{"compound": "alpha-quartz-type boron arsenate", "method": "HSE06", "theoretical band gap [eV]": 6.65}
{"compound": "GeO₆Si₂", "space_group": "C2, No. 5", "method": "GGA-PBE", "volume [Å³/atom]": 13.6}
{"compound": "BiMn2O2(PO4)", "space_group": "Cmc21", "method": "r2SCAN+U", "formation energy [eV/atom]": -2.15}
{"compound": "cesium nickel arsenide Cs₂NiAs₂", "space_group": "Cmcm, No. 63", "method": "r2SCANh", "volume [Å³/atom]": 32.3}
{"compound": "hafnium manganese silicide HfMnSi", "space_group": "Pnma, No. 62", "method": "r²SCAN", "net magnetic moment [μB/atom]": 0.00}
{"compound": "Hf2Al3C4", "space_group": "R-3m", "method": "r²SCAN", "volume [Å³/atom]": 11.7}
{"compound": "Zr-Ti-Sn compound ZrTi₂Sn", "space_group": "P4₂/mmc, No. 131", "system": "spin-restricted", "method": "r²SCAN", "density [g/cm³]": 6.53, "cohesive energy [eV/atom]": 4.87, "states at Fermi level [per eV per atom]": 1.612}
{"compound": "U-Cu compound UCu₅", "space_group": "F4̄3m, No. 216", "method": "GGA-PBE", "largest atomic moment [μB]": 1.87, "magnetisation [T]": 0.00, "size of the spin polarisation at Fermi level [%]": 0.0, "lead of parallel spins over the best other order [meV per magnetic atom]": -47, "lab value": "ordered moment = 0.9 μB (for U, 4.2 K, neutron powder diffraction)"}
{"compound": "zircon-type ScPO4", "space_group": "I41/amd", "method": "r²SCAN", "density [g/cm³]": 3.69, "energy above competing phases [meV/atom]": -152, "cohesive energy [eV/atom]": 6.29, "lab value": "density = 3.7 g/cm³ (tetragonal)"}
{"compound": "cesium cadmium fluoride Cs₂CdF₄", "space_group": "I4/mmm, No. 139", "method": "r²SCAN", "density [g/cm³]": 5.10, "energy above competing phases [meV/atom]": -8, "cohesive energy [eV/atom]": 3.63}
{"compound": "FeO", "space_group": "P42/mmc", "method": "r2SCAN+U", "largest atomic moment [μB]": 3.40, "magnetisation [T]": 0.00, "lead of parallel spins over the best other order [meV per magnetic atom]": -75, "lab value": "FeO (Fm-3m): ordered moment = 4.03 μB (for Fe, for the composition Fe₀.₉₉O, at 8 K, by neutron diffraction, on a powder)"}
{"compound": "LiNbIrSn", "space_group": "F-43m", "method": "r²SCAN", "density [g/cm³]": 10.62, "energy above competing phases [meV/atom]": 180, "cohesive energy [eV/atom]": 4.99, "states at Fermi level [per eV per atom]": 0.52}